We ran PBEsol on La4Mg7Ge6 in C2/m and found that its shear modulus is 43 GPa and its Young's modulus is 105 GPa.
When the (120) surface of orthorhombic AgMg2InSe4 in Pmn21 is calculated with r²SCAN, the surface energy is 0.4 J/m2.
When rhombohedral GeMoO2 in R-3m is calculated with r²SCAN, the density is 7.09 g/cm³, the energy above competing phases is 304 meV/atom, the cohesive energy is 5.08 eV/atom and the states at Fermi level is 0.29 per eV per atom.
We ran r²SCAN on TaSe4 in P4/mcc and found that its energy of formation is -0.6 eV/atom.
We ran r2SCAN+rVV10 on monoclinic LiAsO3 in C2/c and found that its volume is 11 Å³/atom. As measured, LiAsO3 (C2/c) has a volume of 11.80 Å³/atom (diffraction).
When interstitial Pd in Cu2CdSnSe2S2 in C2 is calculated with the study of a defect (r2SCAN, against HSE06's band edges), the defect's formation energy in mid-gap, under the growth that favours it is 1.60 eV and the interstitial's formation energy in mid-gap, from its element is 0.94 eV.
We ran r2SCAN+rVV10 on monoclinic Tl2CdCl8 in C2/m (orbitals: Cd Cl Tl) and found that its share of Tl p at the bottom of a free layer's empty states is 0.00 %.
We ran r²SCAN on orthorhombic CoAl4 in Cmmm and found that its root-mean-square Fermi velocity is 7.83 10⁵ m/s, its plasma frequency along a is 5.84 eV, its plasma frequency along b is 3.62 eV and its plasma frequency along c is 4.31 eV.
When cubic Pd3Zn in Pm-3m is calculated with r²SCAN, the calculated band gap is 0.0 eV.
We ran HSE06 on orthorhombic AgHgBr3 in Cmc21 and found that its calculated band gap is 2.0 eV.
When the (110) surface of CuAlTe2 in I-42d is calculated with the study of adsorption in HSE06+D4 (starting from r2SCAN's structures), the adsorption energy of CO by HSE06+D4 is -0.64 eV.
We ran HSE06 on tetragonal K3Cr(O2)4 in I-42m (remark: the magnetic order is undecided) and found that its largest atomic moment is 1.15 μB, its magnetisation is 0.07 T and its lead of parallel spins over the best other order is 0.0 meV per magnetic atom.
We ran r²SCAN on cubic InSn7 in P-43m and found that its energy of formation is 0.0 eV/atom.
We ran r²SCAN on interstitial H in Rh18Zn10SiB8 in P4/mbm and found that its binding energy of one added H atom is -0.39 eV, its volume that one added H atom takes up is 2.5 Å³ and its change of the cell's net moment with one H atom added is 0.00 μB.
When triclinic Ba15CrSn8Te24 in P1 is calculated with HSEsol, the energy of formation is -1.3 eV/atom.
When tetragonal MnGe2 in I4/mcm is calculated with r²SCAN, the shear modulus is 67 GPa and the Young's modulus is 160 GPa.
When C substituting for As in luzonite-type In3GaAs4 in P-43m is calculated with a hydrogen-like model (on r2SCAN+rVV10's band mass) (remark: a hydrogen-like estimate), the depth of C's deepest level is 0.03 eV and the C's acceptor level above the valence-band top is 0.03 eV.
We ran r²SCAN on trigonal Sn(SeO4)2 in P-3 and found that its shear modulus is 24 GPa and its Young's modulus is 55 GPa.
When hexagonal Ga4SnC4 in P63mc is calculated with r²SCAN, the energy of formation is 0.5 eV/atom.
When MgHgTe2 in P-4m2 is calculated with r2SCAN+rVV10, the net moment is 0.0 μB/atom.
We ran r²SCAN on a neutral Se vacancy in rock-salt PbSe in Fm-3m and found that its change of the net moment by a vacancy is 0.00 μB.
We ran r²SCAN on CrNi6Zn in P4/mmm and found that its elongation of the equilibrium shape is 1, its flatness of the equilibrium shape is 1.05, its mean surface energy of the equilibrium shape is 2.23 J/m², its formation energy of a 5 nm particle is 0.133 eV per atom, its sphericity of the equilibrium shape is 0.94 and its share of the equilibrium shape on {001} is 10.7 %.
When interstitial Ne in CuGe64 in R-3m is calculated with r²SCAN (remark: with the framework broken), the binding energy of one added Ne atom is -1.72 eV.
We ran RPBE on the (103) surface of ZrMoMn in Imma and found that its adsorption energy of H by RPBE is -0.84 eV.